Simulation summary

Q: What does PBEsol give for Sr3PbSe4 [Pm-3m, cubic]?
A: The hole mass (harmonic mean over directions) is 0.147 m_e, the shear modulus (Hill average) is 27.54 GPa, the Young's modulus (Hill average) is 69.08 GPa, the highest zone-centre vibration of the computed cell is 151.6 cm⁻¹, the Poisson's ratio (Hill average) is 0.254 and the longitudinal speed of sound in a polycrystal is 3.885 km/s.

Task: estimate the LDA result for hcp Al [P63/mmc, hexagonal].
Answer: density of states within about 0.4 eV of the Fermi level 0.405 states/eV per atom

Task: estimate the r2SCAN result for body-centered cubic Li.
Answer: density of states within about 0.2 eV of the Fermi level 0.437 states/eV per atom, mean Fermi velocity 9.311 10⁵ m/s, Drude plasma energy (mean over directions) 6.954 eV and resistivity times mean free path, ρλ (mean over directions) 9.687 10⁻¹⁶ Ω m²
Measurements on it find a plasma energy of 6.4 eV (by fitting optical data).

Task: estimate the PBE result for galena (PbS) [Fm-3m, cubic].
Answer: longitudinal speed of sound in a polycrystal 3.550 km/s, transverse speed of sound in a polycrystal 2.015 km/s and elastic Debye temperature 221.9 K
In the lab, it shows a longitudinal speed of sound of 3.649 km/s (295 K, Voigt-Reuss-Hill average of measured elastic constants), a transverse speed of sound of 1910 m/s (NaCl type) and a Debye temperature of 225 K (cubic NaCl, calorimetric, 3-D Debye fit to heat capacity, 50 K to room temperature).

Task: estimate the HSE06 result for MgZnTe2 [P-4m2, tetragonal] (-1.5% (001) biaxial strain).
Answer: calculated band gap 2.53 eV

Task: estimate the PBEsol result for half-Heusler ZrCoSb.
Answer: density 8.264 g/cm³, mean distance to the nearest neighbour 2.608 Å, lattice constant a 6.024 Å and mean distance from the Sb site to its 4 nearest neighbours 2.608 Å
Experiment gives ZrCoSb (F-43m) a = 6.068 Å (MgAgAs type (half-Heusler)).

Q: What does rSCAN give for CsCl-type CaPd [Pm-3m] (remark: doubtful)?
A: The mean Fermi velocity is 4.880 10⁵ m/s.

Task: estimate the r2SCAN result for AlBAs2 [P-4m2, tetragonal] (+1% (001) biaxial strain) (remark: doubtful).
Answer: mean electron effective mass 0.21 electron masses

Q: What does PBEsol give for Hf2MgB6 [R-3m, rhombohedral]?
A: The longitudinal speed of sound in a polycrystal is 7.739 km/s, the transverse speed of sound in a polycrystal is 4.999 km/s and the elastic Debye temperature is 766.0 K.

Task: estimate the revPBE result for TaMo [P4/nmm, tetragonal] (superlattice with a 2 + 2 repeat).
Answer: density of states within about 0.4 eV of the Fermi level 0.622 states/eV per atom

Task: estimate the revPBE result for Pt2Si [I4/mmm] (+3% biaxial strain in the (001) plane, other dimensions held).
Answer: calculated band gap 0.00 eV

Task: estimate the PBEsol result for wurtzite BeTe [P63mc, hexagonal].
Answer: hole mass (harmonic mean over directions) 0.348 m_e, shear modulus (Hill average) 40.93 GPa, Young's modulus (Hill average) 100.3 GPa, elastic constant C11 120.4 GPa and elastic constant C12 35.92 GPa